boric oxide (R-3c, no. 167)
functional: r²SCAN+rVV10
remark: doubtful
hole conductivity effective mass (directional harmonic mean): 1.872 mₑ

Cd4SSeTe2 (Pmm2)
functional: PBEsol
hole conductivity effective mass (directional harmonic mean): 0.136 mₑ

Sr4HfZrSn2O12 (I4/m, no. 87)
functional: PBEsol
hole conductivity effective mass (directional harmonic mean): 1.116 mₑ
mixing enthalpy with respect to P4/m Sr2HfSnO6 and P4/m Sr2ZrSnO6: 0.088 meV/atom

ordered CuBr0.75Cl0.25 (P-43m, no. 215)
functional: LDA
hole conductivity effective mass (directional harmonic mean): 0.582 mₑ
shear modulus (VRH average): 10.15 GPa
isotropic Young's modulus in the Voigt–Reuss–Hill (VRH) scheme: 28.90 GPa
largest normal-mode wavenumber at the simulation cell's Brillouin-zone center: 258.0 cm-1
mixing enthalpy with respect to F-43m CuCl and F-43m CuBr: 2.497 meV/atom
Poisson's ratio from the Hill-averaged bulk and shear moduli: 0.424

Mg2GaAl3O8 (R-3m, no. 166)
functional: PBEsol
remark: doubtful
hole conductivity effective mass (directional harmonic mean): 2.180 mₑ

Cs2Pb2Cl3I2Br (Pmmm, no. 47)
functional: PBEsol
hole conductivity effective mass (directional harmonic mean): 0.147 mₑ

Ga5AlSb6 (C222, no. 21)
functional: r2SCAN
hole conductivity effective mass (directional harmonic mean): 0.083 mₑ

Cs3Cd2PbF9 (P-3m1, no. 164)
functional: PW91
hole conductivity effective mass (directional harmonic mean): 1.148 mₑ
mixing enthalpy with respect to Pm-3m CsPbF3 and Pm-3m CsCdF3: -1.690 meV/atom

defect stannite zinc indium selenide
functional: PBE+D3(BJ)
hole conductivity effective mass (directional harmonic mean): 0.223 mₑ

ordered Cs0.75Rb0.25Cl (Im-3m, no. 229)
functional: vdW-DF-cx
hole conductivity effective mass (directional harmonic mean): 1.259 mₑ
shear modulus (VRH average): 13.68 GPa
isotropic Young's modulus in the Voigt–Reuss–Hill (VRH) scheme: 34.40 GPa
largest normal-mode wavenumber at the simulation cell's Brillouin-zone center: 140.1 cm-1
mixing enthalpy with respect to Pm-3m RbCl and Pm-3m CsCl: 7.110 meV/atom
Poisson's ratio from the Hill-averaged bulk and shear moduli: 0.257

ordered Mg0.25Cd0.75S (Pm-3m, no. 221)
functional: PBE
remark: doubtful: the gap is so narrow that the bands may be inverted
hole conductivity effective mass (directional harmonic mean): 0.492 mₑ

WS2 (P63/mmc)
functional: PBE
hole conductivity effective mass (directional harmonic mean): 0.628 mₑ
experiment: WS2 (single layer, P63/mmc): hole mass 0.4 m_e (monolayer, film, 110 K, ARPES)